First-principles data

crystal & space group & system & theory & remark & mean atomic volume [Å³ per atom] & expt. \\
\hline
fcc strontium & - & - & PET-OMAD-S (machine-learned potential) & - & 52.0 & volume 56.32 Å³/atom (diffraction) \\
ordered Sn₀.₂₅Ge₀.₇₅O₂ & P2, No. 3 & [001] axis strained uniaxially by -2% & GGA-PBEsol & - & 9.8 & - \\
TiMn4Al8 & I4/mmm & - & BLYP & - & 14.5 & - \\
CsRbSr₂Cl₆ & Amm2, No. 38 & (001) biaxial strain, ε = -0.5% & r²SCAN & - & 33.2 & - \\
NbP (niobium monophosphide) & P6̄m2, No. 187 & (0001) biaxial strain, ε = -0.75% & GGA-PBEsol & - & 15.4 & - \\
Cu₆ZnBi & Pmm2, No. 25 & - & GGA-PBE & - & 14.5 & - \\
defect chalcopyrite CdAl2Te4 & I-4 & -1.5% biaxial strain in the (001) plane & PET-OMat-S (machine-learned potential) & - & 33.3 & - \\
K₂TiMoO₆ & P4/mmm, No. 123 & pressurized to 20 GPa & PET-OMat-S (machine-learned potential) & - & 11.2 & - \\
ordered Pt₃Sb₀.₅As₀.₅ & I4mm, No. 107 & - & PET-OMAD-S (machine-learned potential) & - & 16.1 & - \\
InTe (indium(II) telluride) & P6₃/mmc, No. 194 & - & r2SCAN+rVV10 & - & 35.9 & InTe (Fm-3m): volume 29.22 Å³/atom (diffraction) \\
titania-II & Pbcn, No. 60 & [001] axis strained uniaxially by -0.5% & MACE-MPA-0 (machine-learned potential) & - & 10.6 & unstrained TiO2 (P42/mnm): volume 10.41 Å³/atom (diffraction) \\
marcasite iron disulphide & - & (001) biaxial strain, ε = +1% & LDA & - & 13.0 & unstrained FeS2 (Pnnm): volume 13.61 Å³/atom (diffraction) \\
orthorhombic perovskite barium titanium oxide & - & - & GGA-PBEsol & - & 12.8 & volume 12.85 Å³/atom (diffraction) \\
ordered Hf₀.₅Zr₀.₅N & P3̄m1, No. 164 & P3̄m1 atomic arrangement with 25% mixed pairs & PET-OMat-S (machine-learned potential) & - & 11.9 & - \\
PtPdSi₂ & Pmn2₁, No. 31 & [010] axis strained uniaxially by -1.5% & PET-MAD-S 1.6 (machine-learned potential) & - & 14.8 & - \\
S (sulphur) & P3₂21, No. 154 & - & r2SCAN+D3(BJ) & - & 23.8 & S (Fddd): volume 25.52 Å³/atom (diffraction) \\
Ag₃AuCu₂Sn₂ & Amm2, No. 38 & (001) biaxial strain, ε = -0.75% & PET-OMat-S (machine-learned potential) & - & 17.9 & - \\
Ga₄AlNP₄ & R3m, No. 160 & - & r²SCAN & - & 18.2 & - \\
MnSe & Fm-3m & - & LDA & - & 16.8 & MnSe (P63mc): volume 24.70 Å³/atom (diffraction) \\
Ag₂NiSn & F4̄3m, No. 216 & - & MACE-MPA-0 (machine-learned potential) & - & 17.1 & - \\
Ta₄Nb₄SiCN₄ & C222, No. 21 & - & MACE-MPA-0 (machine-learned potential) & - & 13.0 & - \\
BiI3-type iron(III) chloride & - & - & rVV10 & - & 22.8 & volume 23.12 Å³/atom (diffraction) \\
IrAl₂ & Fm3̄m, No. 225 & - & MACE-MPA-0 (machine-learned potential) & - & 17.0 & - \\
MnFeCo₃Pd₃ & Pmmm, No. 47 & - & GGA-PBE & doubtful & 13.2 & - \\
Ni₅Zn₄Ga & P4/m, No. 83 & - & r²SCAN & - & 11.6 & - \\
MnO & I-4m2 & - & GGA-PBEsol & - & 12.0 & MnO (Fm-3m): volume 10.99 Å³/atom (diffraction) \\
BaWO₄ (barium tungsten oxide) & Cmcm, No. 63 & - & GGA-PBEsol & - & 14.0 & - \\
ordered Sn₀.₁₂₅Ge₀.₈₇₅ & R3m, No. 160 & - & GGA-PBE & - & 26.1 & - \\
CdSn5Se6 & Cmm2 & - & r²SCAN & - & 28.5 & - \\
SnZn₃O₄ & P3m1, No. 156 & - & GGA-PBE & - & 13.7 & - \\
Ba2CaMoO6 & I4/m & - & GGA-PBEsol & - & 14.6 & Ba2CaMoO6 (Fm-3m): volume 14.71 Å³/atom (diffraction) \\
Hf₅Pt₃Si₈ & Pm, No. 6 & - & rev-vdW-DF2 & - & 16.5 & - \\